Simulation summary

Q: What does PBEsol give for Al4PAs2Sb (space group Pmm2) (+2% equibiaxial strain in (001))?
A: The volume is 24.1 Å³/atom.

Q: What does MACE-MPA-0+D3(BJ) (machine-learned potential) give for Mg5Zn2O7 (space group C2/m) (+4.5% uniaxial strain along [010])?
A: The volume is 9.7 Å³/atom.

Q: What does PET-OMAD-S (machine-learned potential) give for Ga2AlNAs2 (space group P3m1) (-1.5% equibiaxial strain in (0001))?
A: The volume is 18.3 Å³/atom.

Q: What does PET-OMat-S (machine-learned potential) give for PdCo5 intermetallic (space group P-6m2) (-1.2% equibiaxial strain in (11-20))?
A: The volume is 11.6 Å³/atom.

Q: What does PET-OMAD-S (machine-learned potential) give for the sodium copper chloride NaCuCl2 (space group R-3m)?
A: The volume is 18.3 Å³/atom.

Task: estimate the r2SCAN result for the yttrium platinum aluminum phosphide YPt2AlP (space group P4/nmm).
Answer: volume 17.8 Å³/atom

Q: What does PBEsol give for Hg2SeTe (space group P3m1)?
A: The volume is 31.8 Å³/atom.

Task: estimate the rigid-ion Morse (force field) result for alpha-PbO2-type germanium(IV) oxide.
Answer: volume 9.3 Å³/atom
When GeO2 (P42/mnm) is measured, the volume is 9.20 Å³/atom (diffraction).